We ran PBE+D3(BJ) on Mo3ReS5Se3 (Pm, #6) (uniaxial [010] strain of +1%) and found that its computed energy band gap is 0.00 eV.
As measured, WS2 (layered van der Waals crystal, P63/mmc) has a band gap of 1.4 eV (300 K, ionic liquid-gated ambipolar transistor transfer curves). When tungsten disulphide (P63/mmc, #194) (under biaxial strain of +1.6% in the (0001) plane) is calculated with GFN1-xTB (tight binding), the computed energy band gap is 1.49 eV.
When WZrSe2Te2 (P3m1, #156) is calculated with DFT-HSE06, the computed energy band gap is 0.00 eV.
When KInS2 (R-3m, #166) (under biaxial strain of +1.5% in the (0001) plane) is calculated with GW (G0W0 from PBEsol), the computed energy band gap is 2.88 eV.
When a sheet of HfZrSe4 is calculated with HSE06@PBE, the computed energy band gap is 1.41 eV.
In experiments on unstrained SnTe (Fm-3m), the band gap is 0.2 eV. We ran DFT (LDA) on β-tin monotelluride ((110) in-plane biaxial strain of +2%, no out-of-plane cell relaxation) and found that its computed energy band gap is 0.00 eV.
Experimentally, unstrained Cu2O (Pn-3m) has a band gap of 2.2 eV (0 K). When Cu2O (Pn-3m) (+0.8% biaxial strain in the (001) plane) is calculated with mBJ, the computed energy band gap is 0.78 eV.
When YSc2N3 (I4/mmm, #139) (under biaxial strain of +2.4% in the (001) plane) is calculated with DFT-r2SCAN, the computed energy band gap is 0.40 eV.
When PdNiB (Pmn21, #31) is calculated with WC, the computed energy band gap is 0.00 eV.
Experiment gives unstrained FeB (Pnma) a band gap of 0 eV (a metal, no gap). We ran DFT-PBE on iron monoboride (Pnma, #62) (uniaxial [001] strain of +1%) and found that its computed energy band gap is 0.00 eV.
We ran PBE0@PBE on SnGeN2 (Ima2) and found that its computed energy band gap is 1.88 eV.
We ran DFT-PBEsol on SnSi2Ge3 (P3m1, #156) (under biaxial strain of +0.5% in the (0001) plane) and found that its computed energy band gap is 0.00 eV.
When Ba2CoVO6 (Pmm2, #25) is calculated with DFT-PBEsol, the computed energy band gap is 0.00 eV.
When ScGe2SbTe5 (P3m1, #156) ((0001) in-plane biaxial strain of +2.4%, no out-of-plane cell relaxation) is calculated with DFT (LDA), the computed energy band gap is 0.35 eV.
When ordered TiSn0.5Si0.5O4 (Pmmm, #47) is calculated with r2SCAN+rVV10, the computed energy band gap is 1.78 eV.
We ran DFT-PBEsol on Co2NiGe (Fm-3m) and found that its computed energy band gap is 0.00 eV.